Compound  Space group  Theory  Result  expt.
brownmillerite Sr2Fe2O5  #46  r2SCAN+U+rVV10  volume 13.5 Å³ per atom  volume 13.57 Å³/atom (diffraction)
RbLi3TiO4  #87  DFT (r2SCAN)  formation energy -2.50 eV per atom  -
tetragonal GeS2  #122  r2SCAN+rVV10  density 3.25 g/cm³; energy above competing phases -118 meV/atom; cohesive energy 3.80 eV/atom  GeS2 (phase not stated): density 2.94 g/cm³ (287 K), cohesive energy 3.63 eV per atom (heats of formation)
CsYTe2  P63/mmc  r2SCAN+rVV10  net magnetic moment 0.00 μB per atom  -